Simulation summary

Formula	Space group	Case	Theory	Remark	Result	expt.
LiTaO₂	#194	temperature: 300	Boltzmann equation in r2SCAN	-	r2SCAN direction-averaged lattice thermal conductivity κ_L at 300 K 27.3 W/mK; κ_lat along the lowest-conductivity axis (T = 300 K, BTE, r²SCAN) 8.03 W/mK; ratio of largest to smallest principal lattice thermal conductivity at 300 K from the phonon Boltzmann equation at the r²SCAN level 4.60; mean relative spectral width of the phonon modes at 300 K from Boltzmann transport theory at the r²SCAN level 1.65 %; fraction of the phonon thermal conductivity carried by interband tunneling at 300 K (r2SCAN BTE) 0.37 %	-
GaGe6As	I-42m	temperature: 300	Boltzmann equation in r2SCAN	-	r2SCAN direction-averaged lattice thermal conductivity κ_L at 300 K 35.2 W/mK; κ_lat along the lowest-conductivity axis (T = 300 K, BTE, r²SCAN) 33.31 W/mK; ratio of largest to smallest principal lattice thermal conductivity at 300 K from the phonon Boltzmann equation at the r²SCAN level 1.09; mean relative spectral width of the phonon modes at 300 K from Boltzmann transport theory at the r²SCAN level 0.48 %; fraction of the phonon thermal conductivity carried by interband tunneling at 300 K (r2SCAN BTE) 0.97 %	-
chalcopyrite BeGeAs₂	-	temperature: 300	Boltzmann equation in r2SCAN	-	r2SCAN direction-averaged lattice thermal conductivity κ_L at 300 K 45.2 W/mK; κ_lat along the lowest-conductivity axis (T = 300 K, BTE, r²SCAN) 43.86 W/mK; ratio of largest to smallest principal lattice thermal conductivity at 300 K from the phonon Boltzmann equation at the r²SCAN level 1.05; mean relative spectral width of the phonon modes at 300 K from Boltzmann transport theory at the r²SCAN level 0.20 %; fraction of the phonon thermal conductivity carried by interband tunneling at 300 K (r2SCAN BTE) 0.00 %	-
CsY₂Ag₃Te₅	#63	temperature: 300	Boltzmann equation in r2SCAN	-	r2SCAN direction-averaged lattice thermal conductivity κ_L at 300 K 0.66 W/mK; κ_lat along the lowest-conductivity axis (T = 300 K, BTE, r²SCAN) 0.51 W/mK; ratio of largest to smallest principal lattice thermal conductivity at 300 K from the phonon Boltzmann equation at the r²SCAN level 1.70; mean relative spectral width of the phonon modes at 300 K from Boltzmann transport theory at the r²SCAN level 6.45 %; fraction of the phonon thermal conductivity carried by interband tunneling at 300 K (r2SCAN BTE) 27.58 %	-
GeB4O8	C2	temperature: 300	Boltzmann equation in r2SCAN	-	r2SCAN direction-averaged lattice thermal conductivity κ_L at 300 K 39.6 W/mK; κ_lat along the lowest-conductivity axis (T = 300 K, BTE, r²SCAN) 30.80 W/mK; ratio of largest to smallest principal lattice thermal conductivity at 300 K from the phonon Boltzmann equation at the r²SCAN level 1.69; mean relative spectral width of the phonon modes at 300 K from Boltzmann transport theory at the r²SCAN level 0.55 %; fraction of the phonon thermal conductivity carried by interband tunneling at 300 K (r2SCAN BTE) 0.49 %	-
ThOs₂P₂	#62	temperature: 300	Boltzmann equation in r2SCAN	-	r2SCAN direction-averaged lattice thermal conductivity κ_L at 300 K 9.9 W/mK; κ_lat along the lowest-conductivity axis (T = 300 K, BTE, r²SCAN) 8.53 W/mK; ratio of largest to smallest principal lattice thermal conductivity at 300 K from the phonon Boltzmann equation at the r²SCAN level 1.42; mean relative spectral width of the phonon modes at 300 K from Boltzmann transport theory at the r²SCAN level 0.66 %; fraction of the phonon thermal conductivity carried by interband tunneling at 300 K (r2SCAN BTE) 1.39 %	-
alumotantite (AlTaO₄)	-	temperature: 300	Boltzmann equation in r2SCAN	-	r2SCAN direction-averaged lattice thermal conductivity κ_L at 300 K 11.2 W/mK; κ_lat along the lowest-conductivity axis (T = 300 K, BTE, r²SCAN) 6.91 W/mK; ratio of largest to smallest principal lattice thermal conductivity at 300 K from the phonon Boltzmann equation at the r²SCAN level 2.03; mean relative spectral width of the phonon modes at 300 K from Boltzmann transport theory at the r²SCAN level 1.23 %; fraction of the phonon thermal conductivity carried by interband tunneling at 300 K (r2SCAN BTE) 5.55 %	AlTaO4 (C2/m): thermal conductivity = 3.9 W/(m K) (polycrystal, 94.5% dense, 298 K, laser flash with DSC heat capacity)
KNiF₅	#33	temperature: 300	Boltzmann equation in r2SCAN	-	r2SCAN direction-averaged lattice thermal conductivity κ_L at 300 K 0.52 W/mK; κ_lat along the lowest-conductivity axis (T = 300 K, BTE, r²SCAN) 0.42 W/mK; ratio of largest to smallest principal lattice thermal conductivity at 300 K from the phonon Boltzmann equation at the r²SCAN level 1.57; mean relative spectral width of the phonon modes at 300 K from Boltzmann transport theory at the r²SCAN level 7.80 %; fraction of the phonon thermal conductivity carried by interband tunneling at 300 K (r2SCAN BTE) 54.00 %	-
wurtzite BeO	#186	temperature: 300	Boltzmann equation in r2SCAN	-	r2SCAN direction-averaged lattice thermal conductivity κ_L at 300 K 380.0 W/mK; κ_lat along the lowest-conductivity axis (T = 300 K, BTE, r²SCAN) 373.05 W/mK; ratio of largest to smallest principal lattice thermal conductivity at 300 K from the phonon Boltzmann equation at the r²SCAN level 1.03; mean relative spectral width of the phonon modes at 300 K from Boltzmann transport theory at the r²SCAN level 0.18 %; fraction of the phonon thermal conductivity carried by interband tunneling at 300 K (r2SCAN BTE) 0.03 %	thermal conductivity = 270 W/(m K) (ceramic, 323 K, 99.5% BeO)
ThGeO₄	#141	temperature: 300	Boltzmann equation in r2SCAN	-	r2SCAN direction-averaged lattice thermal conductivity κ_L at 300 K 11.2 W/mK; κ_lat along the lowest-conductivity axis (T = 300 K, BTE, r²SCAN) 10.67 W/mK; ratio of largest to smallest principal lattice thermal conductivity at 300 K from the phonon Boltzmann equation at the r²SCAN level 1.14; mean relative spectral width of the phonon modes at 300 K from Boltzmann transport theory at the r²SCAN level 1.29 %; fraction of the phonon thermal conductivity carried by interband tunneling at 300 K (r2SCAN BTE) 2.56 %	-
NbPO₂N₂	#109	temperature: 300	Boltzmann equation in r2SCAN	-	r2SCAN direction-averaged lattice thermal conductivity κ_L at 300 K 20.1 W/mK; κ_lat along the lowest-conductivity axis (T = 300 K, BTE, r²SCAN) 18.52 W/mK; ratio of largest to smallest principal lattice thermal conductivity at 300 K from the phonon Boltzmann equation at the r²SCAN level 1.26; mean relative spectral width of the phonon modes at 300 K from Boltzmann transport theory at the r²SCAN level 0.77 %; fraction of the phonon thermal conductivity carried by interband tunneling at 300 K (r2SCAN BTE) 1.69 %	-
Y4GeSi3O14	Pm	temperature: 300	Boltzmann equation in r2SCAN	-	r2SCAN direction-averaged lattice thermal conductivity κ_L at 300 K 6.6 W/mK; κ_lat along the lowest-conductivity axis (T = 300 K, BTE, r²SCAN) 6.28 W/mK; ratio of largest to smallest principal lattice thermal conductivity at 300 K from the phonon Boltzmann equation at the r²SCAN level 1.12; mean relative spectral width of the phonon modes at 300 K from Boltzmann transport theory at the r²SCAN level 1.65 %; fraction of the phonon thermal conductivity carried by interband tunneling at 300 K (r2SCAN BTE) 5.30 %	-
Ta₂V₄O₉	#165	temperature: 300	Boltzmann equation in r2SCAN	without scattering by spins	r2SCAN direction-averaged lattice thermal conductivity κ_L at 300 K 12.3 W/mK; κ_lat along the lowest-conductivity axis (T = 300 K, BTE, r²SCAN) 11.71 W/mK; ratio of largest to smallest principal lattice thermal conductivity at 300 K from the phonon Boltzmann equation at the r²SCAN level 1.15	-
MgSiF₆	#148	temperature: 300	Boltzmann equation in r2SCAN	-	r2SCAN direction-averaged lattice thermal conductivity κ_L at 300 K 7.6 W/mK; κ_lat along the lowest-conductivity axis (T = 300 K, BTE, r²SCAN) 6.66 W/mK; ratio of largest to smallest principal lattice thermal conductivity at 300 K from the phonon Boltzmann equation at the r²SCAN level 1.42; mean relative spectral width of the phonon modes at 300 K from Boltzmann transport theory at the r²SCAN level 1.46 %; fraction of the phonon thermal conductivity carried by interband tunneling at 300 K (r2SCAN BTE) 3.35 %	-
ZnGeN₂	#26	temperature: 300	Boltzmann equation in r2SCAN	-	r2SCAN direction-averaged lattice thermal conductivity κ_L at 300 K 72.5 W/mK; κ_lat along the lowest-conductivity axis (T = 300 K, BTE, r²SCAN) 59.91 W/mK; ratio of largest to smallest principal lattice thermal conductivity at 300 K from the phonon Boltzmann equation at the r²SCAN level 1.41; mean relative spectral width of the phonon modes at 300 K from Boltzmann transport theory at the r²SCAN level 0.59 %; fraction of the phonon thermal conductivity carried by interband tunneling at 300 K (r2SCAN BTE) 0.20 %	-
LiVMo₂Se₆	#193	temperature: 300	Boltzmann equation in r2SCAN	-	r2SCAN direction-averaged lattice thermal conductivity κ_L at 300 K 8.8 W/mK; κ_lat along the lowest-conductivity axis (T = 300 K, BTE, r²SCAN) 0.65 W/mK; ratio of largest to smallest principal lattice thermal conductivity at 300 K from the phonon Boltzmann equation at the r²SCAN level 19.92; mean relative spectral width of the phonon modes at 300 K from Boltzmann transport theory at the r²SCAN level 1.90 %; fraction of the phonon thermal conductivity carried by interband tunneling at 300 K (r2SCAN BTE) 2.85 %	-
Mg₂ZnO₃	#164	temperature: 300	Boltzmann equation in r2SCAN	-	r2SCAN direction-averaged lattice thermal conductivity κ_L at 300 K 12.5 W/mK; κ_lat along the lowest-conductivity axis (T = 300 K, BTE, r²SCAN) 8.82 W/mK; ratio of largest to smallest principal lattice thermal conductivity at 300 K from the phonon Boltzmann equation at the r²SCAN level 1.62; mean relative spectral width of the phonon modes at 300 K from Boltzmann transport theory at the r²SCAN level 1.92 %; fraction of the phonon thermal conductivity carried by interband tunneling at 300 K (r2SCAN BTE) 4.00 %	-
MgBeMn₂Ga₄Mo₃O₁₆	#156	temperature: 300	Boltzmann equation in r2SCAN	without scattering by spins	r2SCAN direction-averaged lattice thermal conductivity κ_L at 300 K 11.5 W/mK; κ_lat along the lowest-conductivity axis (T = 300 K, BTE, r²SCAN) 8.70 W/mK; ratio of largest to smallest principal lattice thermal conductivity at 300 K from the phonon Boltzmann equation at the r²SCAN level 1.48	-
Be2Al2CSe3	P-4m2	temperature: 300	Boltzmann equation in r2SCAN	-	r2SCAN direction-averaged lattice thermal conductivity κ_L at 300 K 50.4 W/mK; κ_lat along the lowest-conductivity axis (T = 300 K, BTE, r²SCAN) 36.51 W/mK; ratio of largest to smallest principal lattice thermal conductivity at 300 K from the phonon Boltzmann equation at the r²SCAN level 1.57; mean relative spectral width of the phonon modes at 300 K from Boltzmann transport theory at the r²SCAN level 0.32 %; fraction of the phonon thermal conductivity carried by interband tunneling at 300 K (r2SCAN BTE) 0.15 %	-
Mg₆GeO₈	#225	temperature: 300	Boltzmann equation in r2SCAN	-	r2SCAN direction-averaged lattice thermal conductivity κ_L at 300 K 14.9 W/mK; κ_lat along the lowest-conductivity axis (T = 300 K, BTE, r²SCAN) 14.93 W/mK; ratio of largest to smallest principal lattice thermal conductivity at 300 K from the phonon Boltzmann equation at the r²SCAN level 1.00; mean relative spectral width of the phonon modes at 300 K from Boltzmann transport theory at the r²SCAN level 1.11 %; fraction of the phonon thermal conductivity carried by interband tunneling at 300 K (r2SCAN BTE) 4.14 %	-
NaYO₂	#166	temperature: 300	Boltzmann equation in r2SCAN	-	r2SCAN direction-averaged lattice thermal conductivity κ_L at 300 K 8.3 W/mK; κ_lat along the lowest-conductivity axis (T = 300 K, BTE, r²SCAN) 4.30 W/mK; ratio of largest to smallest principal lattice thermal conductivity at 300 K from the phonon Boltzmann equation at the r²SCAN level 2.39; mean relative spectral width of the phonon modes at 300 K from Boltzmann transport theory at the r²SCAN level 2.27 %; fraction of the phonon thermal conductivity carried by interband tunneling at 300 K (r2SCAN BTE) 2.49 %	-
PdPtS₂	#53	temperature: 300	Boltzmann equation in r2SCAN	-	r2SCAN direction-averaged lattice thermal conductivity κ_L at 300 K 40.9 W/mK; κ_lat along the lowest-conductivity axis (T = 300 K, BTE, r²SCAN) 39.59 W/mK; ratio of largest to smallest principal lattice thermal conductivity at 300 K from the phonon Boltzmann equation at the r²SCAN level 1.09; mean relative spectral width of the phonon modes at 300 K from Boltzmann transport theory at the r²SCAN level 0.30 %; fraction of the phonon thermal conductivity carried by interband tunneling at 300 K (r2SCAN BTE) 0.00 %	-
YOF	#11	temperature: 300	Boltzmann equation in r2SCAN	-	r2SCAN direction-averaged lattice thermal conductivity κ_L at 300 K 11.2 W/mK; κ_lat along the lowest-conductivity axis (T = 300 K, BTE, r²SCAN) 8.71 W/mK; ratio of largest to smallest principal lattice thermal conductivity at 300 K from the phonon Boltzmann equation at the r²SCAN level 1.52; mean relative spectral width of the phonon modes at 300 K from Boltzmann transport theory at the r²SCAN level 2.00 %; fraction of the phonon thermal conductivity carried by interband tunneling at 300 K (r2SCAN BTE) 2.00 %	-
Mg2GaSbN4	Pmn21	temperature: 300	Boltzmann equation in r2SCAN	-	r2SCAN direction-averaged lattice thermal conductivity κ_L at 300 K 61.5 W/mK; κ_lat along the lowest-conductivity axis (T = 300 K, BTE, r²SCAN) 46.09 W/mK; ratio of largest to smallest principal lattice thermal conductivity at 300 K from the phonon Boltzmann equation at the r²SCAN level 1.64; mean relative spectral width of the phonon modes at 300 K from Boltzmann transport theory at the r²SCAN level 0.43 %; fraction of the phonon thermal conductivity carried by interband tunneling at 300 K (r2SCAN BTE) 0.34 %	-
RbTlZnSiTe₄	#15	temperature: 300	Boltzmann equation in r2SCAN	-	r2SCAN direction-averaged lattice thermal conductivity κ_L at 300 K 0.23 W/mK; κ_lat along the lowest-conductivity axis (T = 300 K, BTE, r²SCAN) 0.19 W/mK; ratio of largest to smallest principal lattice thermal conductivity at 300 K from the phonon Boltzmann equation at the r²SCAN level 1.48; mean relative spectral width of the phonon modes at 300 K from Boltzmann transport theory at the r²SCAN level 6.56 %; fraction of the phonon thermal conductivity carried by interband tunneling at 300 K (r2SCAN BTE) 51.13 %	-
LiBO2	Pna21	temperature: 300	Boltzmann equation in r2SCAN	-	r2SCAN direction-averaged lattice thermal conductivity κ_L at 300 K 36.5 W/mK; κ_lat along the lowest-conductivity axis (T = 300 K, BTE, r²SCAN) 32.63 W/mK; ratio of largest to smallest principal lattice thermal conductivity at 300 K from the phonon Boltzmann equation at the r²SCAN level 1.19; mean relative spectral width of the phonon modes at 300 K from Boltzmann transport theory at the r²SCAN level 0.60 %; fraction of the phonon thermal conductivity carried by interband tunneling at 300 K (r2SCAN BTE) 1.00 %	-
K3Ba4AgHf4Ta4O24	P-43m	temperature: 300	Boltzmann equation in r2SCAN	-	r2SCAN direction-averaged lattice thermal conductivity κ_L at 300 K 5.38 W/mK; κ_lat along the lowest-conductivity axis (T = 300 K, BTE, r²SCAN) 5.38 W/mK; ratio of largest to smallest principal lattice thermal conductivity at 300 K from the phonon Boltzmann equation at the r²SCAN level 1.00; mean relative phonon linewidth at 300 K (r2SCAN) 1.7 %	-
CaTh₂CuAs₃Te	#5	temperature: 300	Boltzmann equation in r2SCAN	-	r2SCAN direction-averaged lattice thermal conductivity κ_L at 300 K 1.23 W/mK; κ_lat along the lowest-conductivity axis (T = 300 K, BTE, r²SCAN) 1.08 W/mK; ratio of largest to smallest principal lattice thermal conductivity at 300 K from the phonon Boltzmann equation at the r²SCAN level 1.25; mean relative phonon linewidth at 300 K (r2SCAN) 2.2 %; fraction of the phonon thermal conductivity carried by interband tunneling at 300 K (r2SCAN BTE) 12.16 %	-
Be₃WN₄	#215	temperature: 300	Boltzmann equation in r2SCAN	-	r2SCAN direction-averaged lattice thermal conductivity κ_L at 300 K 54.4 W/mK; κ_lat along the lowest-conductivity axis (T = 300 K, BTE, r²SCAN) 54.41 W/mK; ratio of largest to smallest principal lattice thermal conductivity at 300 K from the phonon Boltzmann equation at the r²SCAN level 1.00; mean relative spectral width of the phonon modes at 300 K from Boltzmann transport theory at the r²SCAN level 0.43 %; fraction of the phonon thermal conductivity carried by interband tunneling at 300 K (r2SCAN BTE) 0.64 %	-
CuGaSi₂As₄	#82	temperature: 300	Boltzmann equation in r2SCAN	-	r2SCAN direction-averaged lattice thermal conductivity κ_L at 300 K 27.3 W/mK; κ_lat along the lowest-conductivity axis (T = 300 K, BTE, r²SCAN) 25.97 W/mK; ratio of largest to smallest principal lattice thermal conductivity at 300 K from the phonon Boltzmann equation at the r²SCAN level 1.08; mean relative spectral width of the phonon modes at 300 K from Boltzmann transport theory at the r²SCAN level 0.43 %; fraction of the phonon thermal conductivity carried by interband tunneling at 300 K (r2SCAN BTE) 0.26 %	-
Cs2NaLiHfO4	P-1	temperature: 300	Boltzmann equation in r2SCAN	-	r2SCAN direction-averaged lattice thermal conductivity κ_L at 300 K 0.78 W/mK; κ_lat along the lowest-conductivity axis (T = 300 K, BTE, r²SCAN) 0.67 W/mK; ratio of largest to smallest principal lattice thermal conductivity at 300 K from the phonon Boltzmann equation at the r²SCAN level 1.37; mean relative spectral width of the phonon modes at 300 K from Boltzmann transport theory at the r²SCAN level 5.60 %; fraction of the phonon thermal conductivity carried by interband tunneling at 300 K (r2SCAN BTE) 36.00 %	-
ErLuO₂(O₂)	#8	temperature: 300	Boltzmann equation in r2SCAN	-	r2SCAN direction-averaged lattice thermal conductivity κ_L at 300 K 19.5 W/mK; κ_lat along the lowest-conductivity axis (T = 300 K, BTE, r²SCAN) 17.01 W/mK; ratio of largest to smallest principal lattice thermal conductivity at 300 K from the phonon Boltzmann equation at the r²SCAN level 1.24; mean relative spectral width of the phonon modes at 300 K from Boltzmann transport theory at the r²SCAN level 1.18 %; fraction of the phonon thermal conductivity carried by interband tunneling at 300 K (r2SCAN BTE) 0.82 %	-